{"compound": "Al", "space_group": "Fm-3m", "system": "at 10 GPa", "method": "PBEsol", "electron-phonon interaction constant lambda": 0.302, "electronic MFP λe (T = 300 K) [nm]": 33.29, "lab value": "Al (Fm-3m) at ambient pressure: electron–phonon coupling constant = 0.38 (by McMillan's formula, inverted McMillan formula from Tc and the Debye temperature)"}
{"compound": "rocksalt ZrN", "system": "at 10 GPa", "method": "r2SCAN", "electron-phonon interaction constant lambda": 0.782, "electronic MFP λe (T = 300 K) [nm]": 5.484, "lab value": "ZrN (Fm-3m) at ambient pressure: electron–phonon coupling constant = 0.67"}
{"compound": "fcc Pt", "method": "r2SCAN", "electron-phonon interaction constant lambda": 0.702, "electronic MFP λe (T = 300 K) [nm]": 5.140, "lab value": "electron–phonon coupling constant = 0.6 (empirical, from tunnelling, Tc and specific heat)"}
{"compound": "ScAl3", "space_group": "Pm-3m", "system": "on the lattice of LiAl3", "method": "PBEsol", "electron-phonon interaction constant lambda": 0.171, "electronic MFP λe (T = 300 K) [nm]": 26.22}
{"compound": "C15 HfW2", "space_group": "Fd-3m", "method": "PBEsol", "electron-phonon interaction constant lambda": 0.212, "electronic MFP λe (T = 300 K) [nm]": 15.16}
{"compound": "Ti2CuAg", "space_group": "P4/mmm", "method": "PBEsol", "remark": "doubtful", "electron-phonon interaction constant lambda": 0.659}
{"compound": "ordered Hf0.75Zr0.25N", "space_group": "Pm-3m", "system": "on the lattice of Hf3TiN4", "method": "PBEsol", "electron-phonon interaction constant lambda": 0.622, "electronic MFP λe (T = 300 K) [nm]": 7.324}
{"compound": "Mo", "space_group": "Im-3m", "method": "r2SCAN", "electron-phonon interaction constant lambda": 0.420, "electronic MFP λe (T = 300 K) [nm]": 13.27, "lab value": "electron–phonon coupling constant = 0.41 (by McMillan's formula, inverted McMillan formula from Tc and the Debye temperature)"}
{"compound": "fluorite-type PtGa2", "system": "on the lattice of AuGa2", "method": "r2SCAN", "electron-phonon interaction constant lambda": 0.789, "electronic MFP λe (T = 300 K) [nm]": 6.423}
{"compound": "rocksalt LaSe", "space_group": "Fm-3m", "method": "PBEsol", "electron-phonon interaction constant lambda": 0.370, "electronic MFP λe (T = 300 K) [nm]": 6.863, "lab value": "electron–phonon coupling constant = 0.42 (by McMillan's formula, quoted in Table S2 with specific-heat data)"}
{"compound": "rocksalt HfN", "method": "r2SCAN", "electron-phonon interaction constant lambda": 0.968, "electronic MFP λe (T = 300 K) [nm]": 4.324}
{"compound": "CsCl-type IrAl", "system": "at 8 GPa", "method": "PBEsol", "electron-phonon interaction constant lambda": 0.094, "electronic MFP λe (T = 300 K) [nm]": 125.4}
{"compound": "C15 LaNi2", "method": "r2SCAN", "electron-phonon interaction constant lambda": 0.364, "electronic MFP λe (T = 300 K) [nm]": 4.910}
{"compound": "ε-ZrH2", "space_group": "I4/mmm", "system": "-2.4% uniaxial strain along [100]", "method": "PBEsol", "electron-phonon interaction constant lambda": 0.228, "electronic MFP λe (T = 300 K) [nm]": 12.33}
{"compound": "rock-salt ScS", "space_group": "Fm-3m", "method": "r2SCAN", "electron-phonon interaction constant lambda": 0.913, "electronic MFP λe (T = 300 K) [nm]": 2.608, "lab value": "electron–phonon coupling constant = 0.61 (rocksalt, ceramic, by McMillan's formula, specific heat with McMillan formula)"}
{"compound": "SrCd", "space_group": "Pm-3m", "method": "PBEsol", "electron-phonon interaction constant lambda": 0.343, "electronic MFP λe (T = 300 K) [nm]": 7.946}
{"compound": "LuH2", "space_group": "Fm-3m", "system": "on the lattice of ScH2", "method": "r2SCAN", "electron-phonon interaction constant lambda": 0.289, "electronic MFP λe (T = 300 K) [nm]": 12.19}
{"compound": "B2 AuZn", "system": "at 20 GPa", "method": "PBEsol", "electron-phonon interaction constant lambda": 0.363, "electronic MFP λe (T = 300 K) [nm]": 17.98}
{"compound": "NaCl-type ScAs", "method": "PBEsol", "electron-phonon interaction constant lambda": 0.118, "electronic MFP λe (T = 300 K) [nm]": 27.75}
{"compound": "BaZn", "space_group": "Pm-3m", "method": "r2SCAN", "electron-phonon interaction constant lambda": 0.571, "electronic MFP λe (T = 300 K) [nm]": 5.289}
{"compound": "fcc Ir", "system": "+1.8% shear strain between [001] and [110]", "method": "r2SCAN", "electron-phonon interaction constant lambda": 0.434, "electronic MFP λe (T = 300 K) [nm]": 8.435, "lab value": "unstrained Ir (Fm-3m): electron–phonon coupling constant = 0.34 (by McMillan's formula)"}
{"compound": "Zr2Ni", "space_group": "I4/mcm", "system": "+2.4% uniaxial strain along [100]", "method": "r2SCAN", "electron-phonon interaction constant lambda": 0.740, "electronic MFP λe (T = 300 K) [nm]": 2.085}
{"compound": "CsCl-type RuSi", "method": "r2SCAN", "electron-phonon interaction constant lambda": 0.159, "electronic MFP λe (T = 300 K) [nm]": 42.17}
{"compound": "CrB-type NiB", "method": "PBEsol", "electron-phonon interaction constant lambda": 0.225, "electronic MFP λe (T = 300 K) [nm]": 11.63}